Formula	Space group	Case	Functional	Result	observed
SnGeSi2O8	Pmmm	-	DFT (PBE)	lattice constant a 2.886 Å; lattice constant b 6.297 Å; lattice constant c 6.373 Å; density 5.383 g/cm³; mean distance to the nearest neighbour 1.847 Å	-
LaCrGe3	P63/mmc, No. 194	-3% [11-20] uniaxial strain	DFT (PBE)	lattice constant a 6.203 Å; lattice constant c 5.795 Å; density 7.171 g/cm³; mean distance to the nearest neighbour 2.606 Å; shortest distance from Cr to its first shell of neighbours 2.491 Å; longest distance from Cr to its first shell of neighbours 2.525 Å	unstrained LaCrGe3 (P63/mmc): a = 6.2, c = 5.766 Å (295 K, diffraction)
GdYO2	R3m	-2% biaxial strain in the (0001) plane	DFT (PBE)	lattice constant a 3.701 Å; lattice constant c 18.77 Å; density 6.221 g/cm³; mean distance to the nearest neighbour 2.268 Å; shortest distance from Gd to its first shell of neighbours 2.326 Å; longest distance from Gd to its first shell of neighbours 2.397 Å	-
In3Ga3As5Sb	Pm	-	DFT (PBE)	lattice constant a 7.426 Å; lattice constant b 4.276 Å; lattice constant c 10.46 Å; density 5.248 g/cm³; mean distance to the nearest neighbour 2.570 Å; β of the conventional cell 90.41 °	-
AuCu2	I4/mmm, No. 139	-1% [110] uniaxial strain	DFT (PBEsol)	lattice constant a 3.024 Å; lattice constant c 8.681 Å; density 13.55 g/cm³; mean distance to the nearest neighbour 2.524 Å; shortest distance from Cu to its first shell of neighbours 2.468 Å; longest distance from Cu to its first shell of neighbours 3.097 Å	-
HgS	P63mc, No. 186	-1% [11-20] uniaxial strain	DFT (PBEsol)	lattice constant a 4.167 Å; lattice constant c 34.03 Å; density 7.606 g/cm³; mean distance to the nearest neighbour 2.543 Å; shortest distance from Hg to its first shell of neighbours 2.542 Å; longest distance from Hg to its first shell of neighbours 2.549 Å	unstrained HgS (P3121): density = 8.09 g/cm³ (vermilion)
Na6Cl5Br	Cmmm, No. 65	biaxially strained by -0.5% in the (010) plane	DFT (PBE)	lattice constant a 5.722 Å; lattice constant b 17.27 Å; lattice constant c 5.719 Å; density 2.322 g/cm³; mean distance to the nearest neighbour 2.838 Å; shortest distance from Na to its first shell of neighbours 2.794 Å	-
GaAlSb2	Cm, No. 8	-	DFT (r2SCAN)	lattice constant a 6.249 Å; lattice constant b 5.536 Å; lattice constant c 6.194 Å; density 6.027 g/cm³; mean distance to the nearest neighbour 2.803 Å; β of the conventional cell 119.0 °	-
Ge2SbGaTe5	P3m1	+1% biaxial strain in the (0001) plane	rev-vdW-DF2	lattice constant a 4.242 Å; lattice constant c 16.53 Å; density 6.283 g/cm³; mean distance to the nearest neighbour 2.940 Å; shortest distance from Ge to its first shell of neighbours 2.947 Å; longest distance from Ge to its first shell of neighbours 3.006 Å	-
Cs2MnCo2O4	Cc, No. 9	-	PBE+U	lattice constant a 16.03 Å; lattice constant b 6.719 Å; lattice constant c 6.027 Å; β of the conventional cell 101.4 °	-
HfNiSi2	Pmma, No. 51	at 12 gigapascals	DFT (PBE)	lattice constant a 7.118 Å; lattice constant b 3.500 Å; lattice constant c 4.523 Å; density 8.644 g/cm³; mean distance to the nearest neighbour 2.419 Å; shortest distance from Si to its first shell of neighbours 2.308 Å	-
RuNi	R-3m	-0.8% biaxial strain in the (0001) plane	DFT (LDA)	lattice constant a 2.549 Å; lattice constant c 12.38 Å; density 11.42 g/cm³; mean distance to the nearest neighbour 2.535 Å; shortest distance from Ni to its first shell of neighbours 2.535 Å; longest distance from Ni to its first shell of neighbours 2.549 Å	-